[PET-OMAD-S (machine-learned potential)] kesterite-type SnZnCu2Se4, -2% axial strain in the [110] direction: average volume per atom = 22.5 Å3/atom [observed: unstrained SnZnCu2Se4 (I-42m): volume = 22.93 Å³/atom (diffraction)]
[r²SCAN] tetragonal Na2K2OI2 (space group I4/mmm), sheared by +3.6% between the [100] and [001] axes: E_strain = 0.760 meV per atom, stress in shear = 0.220 GPa
[r²SCAN] hexagonal Nb5N6 (space group P63/mcm), (0001) plane strained biaxially by -1.5%: out-of-plane strain normal to (0001) = 0.881 %
[r²SCAN] rhombohedral Sn2AgAs2 (space group R-3m): average volume per atom = 23.7 Å3/atom
[PBE+U] Rb2KNi2F7 (space group I4/mmm): formation energy per atom = -2.71 eV/atom
[PBEsol] cubic CdCo3N (space group Pm-3m), spins antiparallel between neighbouring (111) planes: N(E) within ~0.4 eV of EF = 1.246 states/eV per atom, maximum spin magnetic moment on a single atom = 0.451 μ_B, energy relative to the ferromagnetically initialized state = 37.59 meV per Co atom
[PBEsol] AlN, freestanding sheet: calculated Eg = 2.97 eV
[PBE] LiBiO2 (space group R-3m) (remark: without LO-TO splitting): ω_max(Γ) = 406 1/cm